Simulation summary

compound & space group & system & functional & result & observed \\
\hline
Ru$_{3}$Si & P4/mmm & (102) surface & r²SCAN & surface energy 2.23 J/m2 & - \\
Ti$_{3}$Cu$_{3}$O & Fd$\bar{3}$m & - & r²SCAN & largest atomic moment 0.26 μB; magnetisation 0.19 T; size of the spin polarisation at Fermi level 13 %; lead of parallel spins over the best other order 14 meV per magnetic atom & - \\
Ho$_{2}$Ir$_{3}$Ga$_{9}$ & Cmcm & - & r²SCAN & volume 16.4 Å³/atom & - \\
LaAu2Al2 & P4/nmm & (112) surface & r²SCAN & surface energy 1.16 J/m2 & - \\
rutile germanium dioxide & P4$_{2}$/mnm & start: r²SCAN & GW (G0W0@r2SCAN) & computed band gap 4.40 eV & band gap 4.68 eV (rutile, 10 K, optical absorption) \\
Li2NbOF5 & Cm & - & r2SCAN+rVV10, averaged at 300 K & mean hole mass 6.04 mₑ & - \\
Pt$_{7}$CdGe$_{2}$ & I4/mmm & - & r²SCAN & density 16.48 g/cm³; energy above competing phases -13 meV/atom; cohesive energy 5.23 eV/atom; states at Fermi level 0.39 per eV per atom & - \\
Ca$_{2}$Pd$_{2}$In & C2/c & - & r²SCAN & mean energy of a set of vacancies 1.44 eV & - \\